We ran r2SCAN on V<sub>3</sub>Ag<sub>2</sub>S<sub>6</sub>Te in P-62m and found that its theoretical bandgap energy is 0.00 eV.
We ran HISS on CrThS<sub>3</sub> in Pnma (remark: not the ground state; doubtful) and found that its theoretical bandgap energy is 0.82 eV.
We ran HISS on Sr2LaAg6 in P6/mmm and found that its theoretical bandgap energy is 0.00 eV.
We ran r²SCAN+D3(BJ) on a 2D form of WTaS<sub>3</sub>Se in Pm (2 layers) and found that its theoretical bandgap energy is 0.00 eV.
We ran PBEsol on In2S2Se in R-3m and found that its theoretical bandgap energy is 0.41 eV.
When a (010)-oriented Al<sub>2</sub>GaSb<sub>3</sub> surface in Cc (6.5 Å film) is calculated with HISS+SOC, the theoretical bandgap energy is 0.70 eV.
When the (110) surface of TiAuAl in I4mm (10.4 Å film) is calculated with AM05, the theoretical bandgap energy is 0.00 eV.
When a (001)-oriented ordered In<sub>0.5</sub>Ga<sub>0.5</sub>S surface in C2/c (11.9 Å film) is calculated with PBEsol, the theoretical bandgap energy is 0.89 eV.
We ran HSE06 on Sn<sub>2</sub>CaBr<sub>6</sub> in C2/m and found that its theoretical bandgap energy is 3.09 eV.
When In<sub>4</sub>Au<sub>2</sub>Mg<sub>3</sub> in C2/m is calculated with LDA, the theoretical bandgap energy is 0.00 eV.
When NaLi2Nb3Rh3In3 in Imm2 is calculated with r2SCAN, the theoretical bandgap energy is 0.73 eV.
When Si in P21/m is calculated with HISS, the theoretical bandgap energy is 1.04 eV. When Si (adamantine, Fd-3m) is measured, the band gap is 1.12 eV (300 K).
We ran HSEsol on a (100)-oriented AgNbHf surface in P4/nmm (8.5 Å film) and found that its theoretical bandgap energy is 0.00 eV.
We ran r2SCAN on a (11-20)-oriented ordered AlP<sub>0.4</sub>As<sub>0.4</sub>Sb<sub>0.2</sub> surface in R3m (8.0 Å film) and found that its theoretical bandgap energy is 1.22 eV.
We ran QSGW on AlCdZnAgS<sub>4</sub> in I-4 and found that its theoretical bandgap energy is 3.50 eV.
We ran OFR2 on HfTaTi2Se8 in Cm and found that its theoretical bandgap energy is 0.00 eV.
We ran PBEsol+DMFT on AlZnRhIr in F-43m and found that its theoretical bandgap energy is 0.00 eV.
We ran r2SCAN on Sc<sub>4</sub>AsPSe<sub>2</sub> in P2/m and found that its theoretical bandgap energy is 0.00 eV.
We ran rVV10 on a 2D form of Sb<sub>2</sub>SeTe<sub>2</sub> in P2<sub>1</sub>/m (3 layers) and found that its theoretical bandgap energy is 0.29 eV. As measured, bulk Sb2SeTe2 (alloy, R-3m) has a band gap of 0.38 eV (4.2 K, infrared transmission).
We ran HSE06 on a (0001)-oriented In<sub>3</sub>Mg<sub>4</sub> surface in P6<sub>3</sub>/m (5.3 Å film) and found that its theoretical bandgap energy is 0.00 eV.
We ran rVV10 on ordered ZnTe<sub>0.375</sub>Se<sub>0.625</sub> in Cm and found that its theoretical bandgap energy is 0.74 eV.
We ran HISS on a (100)-oriented Fe<sub>2</sub>Ge surface in I4/mmm (7.6 Å film) and found that its theoretical bandgap energy is 0.00 eV.
We ran HSE06 on the (100) surface of V7Rh in I4/mmm (4.2 Å film) and found that its theoretical bandgap energy is 0.00 eV.
When the (11-20) surface of Pb3Sn2Se4Te in R3m (8.6 Å film) is calculated with HSE06, the theoretical bandgap energy is 1.35 eV.